Calculated properties

Mn2Co2SbAs (P-4m2), 1 + 1 superlattice
functional: DFT (PBE)
net magnetic moment μ: 1.00 μB per atom

MoTe2 (molybdenum ditelluride), 2D sheet, two monolayers stacked with a 180° twist, tellurium over hollow sites
functional: optB86b-vdW
electron affinity: 3.99 eV

Li2BrCl (P-3m1), 3 + 3 superlattice
functional: revPBE+D3(BJ)
atomic volume: 17.5 Å³/atom

TiPtSi (F-43m)
functional: mBJ
directionally averaged hole effective mass (harmonic mean): 0.748 m_e

ordered GaSb0.5As0.5 (P-4m2), superlattice with a 2 + 2 repeat
functional: DFT (PBEsol)
theoretical electronic band gap: 0.00 eV
lab value: GaSb0.5As0.5 (alloy, F-43m): band gap 0.81 eV

GeBiSbTe4, 2D sheet
functional: DFT-LDA
theoretical minimum direct band gap: 0.552 eV

2H-copper scandium oxide (P6_3/mmc)
functional: LDA+U
atomic volume: 12.1 Å³/atom
lab value: volume 12.74 Å³/atom (290 K, diffraction)

ordered Sn0.5Ge0.5 (R-3m)
functional: PET-OMAD-S (machine-learned potential)
enthalpy of formation: 0.10 eV per atom

FeCo2 (P-6m2)
functional: DFT (PBE)
electronic DOS in a window of about ±0.4 eV centered on the Fermi energy: 1.249 states/eV per atom
spin polarisation in the vicinity of the Fermi level: -49.92 %
max. atomic spin moment ms: 2.404 μB

ordered CoNiSi0.5Ge1.5 (Pm), superlattice with a 1 + 1 repeat
functional: DFT (PBE)
average distance from Ni to its 10 nearest neighbors: 2.570 Å
average distance from Co to its 10 nearest neighbors: 2.544 Å

Sb2SeTe2, 2D sheet, bilayer, one layer rotated by 180°, Se directly above Te
functional: HSE06 hybrid DFT
remark: doubtful
E_vac − E_VBM: 4.56 eV

CuNiInSb (P2_1), superlattice with a 2 + 2 repeat
functional: DFT (PBE)
enthalpy of formation: -0.06 eV per atom